First-principles data

At the HSE06 level, rhombohedral HgTiO3 [#161] shows a calculated Eg^dir of 2.82 eV.

According to r2SCAN+rVV10, Na2Al2Si2Te2Se5S [#1] has a calculated Eg^dir of 2.16 eV.

At the HSE06 level, PbCu2GeS4 [#152] shows a calculated Eg^dir of 2.57 eV, a calculated electronic band gap Eg with SOC included of 1.32 eV, a volumetric mass density of 5.26 g/cm3 and a decomposition energy (negative if stable) of 9 meV atom⁻¹. Measurements on PbCu2GeS4 (P31) find a smallest direct gap of 1.78 eV (powder, diffuse reflectance). Measurements on PbCu2GeS4 (trigonal) find a band gap of 1.55 eV.

At the HSE06 level, SrHfN2 [#129] shows a calculated Eg^dir of 2.60 eV and a calculated electronic band gap Eg with SOC included of 2.52 eV.

According to HSE06, CsInF3 [Fm-3m] has a calculated Eg^dir of 4.25 eV and a calculated electronic band gap Eg with SOC included of 3.86 eV.

At the HSE06 level, InSbO4 [#83] shows a calculated Eg^dir of 3.25 eV.

According to HSE06, Rb2GeBr4 [#11] has a calculated Eg^dir of 4.04 eV and a calculated electronic band gap Eg with SOC included of 4.01 eV.

At the HSE06 level, Sr3Al2N4 [#52] shows a calculated Eg^dir of 3.09 eV.

According to HSE06, Bi2Mg8O11 [#2] has a calculated Eg^dir of 2.75 eV, a volumetric mass density of 5.57 g/cm3 and a decomposition energy (negative if stable) of 40 meV atom⁻¹.

According to HSE06, CuBF4 [#82] has a calculated Eg^dir of 3.67 eV.

At the HSE06 level, KMoTe2 [#2] shows a calculated Eg^dir of 1.16 eV.

At the HSE06 level, BeGa2SiN4 [#7] shows a calculated Eg^dir of 5.02 eV.

According to HSE06, LaMgSiO4F [#15] has a calculated Eg^dir of 7.46 eV.

According to HSE06, paracelsian (BaAl2Si2O8) has a calculated Eg^dir of 6.71 eV.

At the HSE06 level, Mg3CdS4 [Cmmm] shows a calculated Eg^dir of 2.74 eV.

At the HSE06 level, BaSrCuGaO3Se [#129] shows a calculated Eg^dir of 1.41 eV and a calculated electronic band gap Eg with SOC included of 1.32 eV.

At the HSE06 level, ZnHfTa2O8 [#113] shows a calculated Eg^dir of 4.60 eV, a volumetric mass density of 8.61 g/cm3 and a decomposition energy (negative if stable) of 30 meV atom⁻¹.

At the HSE06 level, Al2AsP [Pna21] shows a calculated Eg^dir of 2.52 eV and a calculated electronic band gap Eg with SOC included of 2.45 eV.

At the HSE06 level, Cs5Cd4As2Te2I3 [Pmmm] shows a calculated Eg^dir of 1.87 eV and a calculated electronic band gap Eg with SOC included of 1.72 eV.

According to HSE06, SrNdAlGeO6 [#146] (remark: 4f levels left out) has a calculated Eg^dir of 5.56 eV and a calculated electronic band gap Eg with SOC included of 5.51 eV.

At the HSE06 level, MoSeCl [#2] shows a calculated Eg^dir of 1.44 eV and a calculated electronic band gap Eg with SOC included of 1.38 eV.

According to HSE06, 1:2 ordered perovskite Ba3CoTa2O9 has a calculated Eg^dir of 3.98 eV and a calculated electronic band gap Eg with SOC included of 3.53 eV.

According to HSE06, tungstenite (WS2) [#194] has a calculated Eg^dir of 2.24 eV. As measured, it has a smallest direct gap of 1.97 eV (spectroscopic ellipsometry).

At the HSE06 level, tetragonal PbTiO3 shows a calculated Eg^dir of 3.56 eV.

According to HSE06, TiTeO5 [#14] has a calculated Eg^dir of 3.73 eV.

According to HSE06, ordered In0.25Al0.75P [#215] has a calculated Eg^dir of 2.41 eV and a calculated electronic band gap Eg with SOC included of 2.36 eV.

According to r2SCAN, MoB2O6 [#62] has a calculated Eg^dir of 3.15 eV.

According to HSE06+D3, PbAsO2I [Cc] has a calculated Eg^dir of 2.88 eV, a calculated electronic band gap Eg with SOC included of 2.22 eV, a volumetric mass density of 6.96 g/cm3 and a decomposition energy (negative if stable) of 57 meV atom⁻¹.

According to r2SCAN+rVV10, Al2Hf3N6 [#166] has a calculated Eg^dir of 1.72 eV.

At the HSEsol level, ZrAl4C4 [P-3m1] shows a calculated Eg^dir of 1.21 eV, a calculated electronic band gap Eg with SOC included of 0.32 eV, a volumetric mass density of 3.93 g/cm3 and a decomposition energy (negative if stable) of 25 meV atom⁻¹.

According to HSE06, MgZn5O6 [#8] has a calculated Eg^dir of 2.78 eV and a volumetric mass density of 5.20 g/cm3.

At the HSE06 level, InAsO4 [#82] shows a calculated Eg^dir of 5.12 eV, a calculated electronic band gap Eg with SOC included of 4.78 eV, a volumetric mass density of 3.54 g/cm3 and a decomposition energy (negative if stable) of 75 meV atom⁻¹.